[PBEsol] SnZnPSb [I2₁2₁2₁]: density = 5.303 g/cm³, mean distance to the nearest neighbour = 2.489 Å, lattice constant a = 5.907 Å, lattice constant b = 5.943 Å, lattice constant c = 12.02 Å, mean distance from the Sb site to its 4 nearest neighbours = 2.695 Å
[r2SCAN] NiPdCoMn [Pmm2], under biaxial strain of +4.5% in the (001) plane: calculated band gap = 0.00 eV
[PET-OMAD-S (machine-learned potential)] SnZnS2 [P4/mmm]: formation energy = -0.41 eV/atom
[PBEsol] Cd2SeTe [R-3m], +4.5% shear strain between [1-100] and [0001]: density of states within about 0.2 eV of the Fermi level = 0.325 states/eV per atom, mean Fermi velocity = 4.647 10⁵ m/s, energy relative to the unstrained cell = 5.337 meV/atom, shear stress = 1.529 GPa
[PET-OMat-S (machine-learned potential)] MgRuSn4 [I4/mcm], +2.4% biaxial strain in the (001) plane: energy relative to the unstrained cell = 11.72 meV/atom, mean in-plane stress, positive in tension = 3.390 GPa
[GFN1-xTB (tight binding)] fluorite-type NiSi₂, +0.75% shear, axes [001] and [110]: lowest optical phonon at the zone centre (negative if imaginary) = 174.7 cm⁻¹
[r2SCAN] TaWMoN3 [R3], +3% biaxial strain in the (0001) plane (remark: doubtful: the average over energy may be far from the value at the Fermi level itself, and can even change the other way): density of states within about 0.2 eV of the Fermi level = 0.504 states/eV per atom
[rev-vdW-DF2] Sn₂In₂AuSb [R3m], under biaxial strain of +2.4% in the (0001) plane: volume = 29.6 Å³/atom
[rSCAN] ZrTe₂, nanosheet: density of states within about 0.2 eV of the Fermi level = 0.288 states/eV per atom
[BLYP] NiAg₆Co₅ [P3m1]: net magnetic moment = 0.74 μB/atom
[SevenNet-0 (machine-learned potential)] cubic TiS2 [Fd-3m]: volume = 19.7 Å³/atom; vs experimental value: TiS2 (C2/m): volume 39.12 Å³/atom (diffraction)
[PBE] ordered PbTe₀.₅S₀.₅ [R3̄m], under biaxial strain of +3% in the (0001) plane, other dimensions fixed (remark: without LO-TO splitting): highest zone-center phonon frequency = 146 cm-1
[PBEsol] ordered Cs₀.₅Rb₀.₅SnCl₃ [P4/mmm], P = 1 GPa: change in volume = -3.541 %
[PBEsol] ordered Cd₀.₅Zn₀.₅F₂, nanosheet, uniaxial ε = +2.4% along the shortest lattice translation (remark: doubtful): hole mass (harmonic mean over directions) = 2.991 m_e
[LDA] Sc₂SeTe₂ [R3̄m]: formation energy = -1.42 eV/atom
[SevenNet-l3i5 (machine-learned potential)] SnGe₄Si [Imm2], under biaxial strain of +2% in the (001) plane, other dimensions fixed: energy relative to the unstrained cell = 8.100 meV/atom, mean in-plane stress, positive in tension = 2.483 GPa
[rVV10] BiInSeTe₂ [R3m]: volume = 32.5 Å³/atom
[LDA] Si₃GeSn₂ [Imm2], +1.6% [001] uniaxial strain: density of states within about 0.2 eV of the Fermi level = 0.109 states/eV per atom, energy relative to the unstrained cell = 1.776 meV/atom, uniaxial stress, positive in tension = 1.143 GPa
[GFN1-xTB (tight binding)] SnSi5N8 [Pm]: bulk modulus = 147 GPa
[PBEsol] ZrO2 [P42/nmc], +1% uniaxial strain along [001]: energy relative to the unstrained cell = 0.925 meV/atom, uniaxial stress, positive in tension = 2.784 GPa
[CHGNet 0.3.0 (machine-learned potential)] ReO3-type WO₃, under biaxial strain of +2% in the (110) plane, other dimensions fixed: energy relative to the unstrained cell = 18.18 meV/atom, mean in-plane stress, positive in tension = 9.895 GPa
[PBE] Y₂Mg₃As₄ [P4̄3m], under biaxial strain of +1.5% in the (001) plane: density = 3.402 g/cm³, mean distance to the nearest neighbour = 2.762 Å, shortest distance from Y to its first shell of neighbours = 2.736 Å, longest distance from Y to its first shell of neighbours = 2.853 Å, strain normal to the (001) plane = -1.290 %
[HSE06@PBE] Ga₃PAs₂ [P3m1], +1.12% shear, axes [11̄00] and [0001]: calculated band gap = 1.60 eV
[CHGNet 0.3.0 (machine-learned potential)] LuYLa₂O₆ [P3m1], +1.5% [112̄0] uniaxial strain: energy relative to the unstrained cell = 0.127 meV/atom, uniaxial stress, positive in tension = 0.139 GPa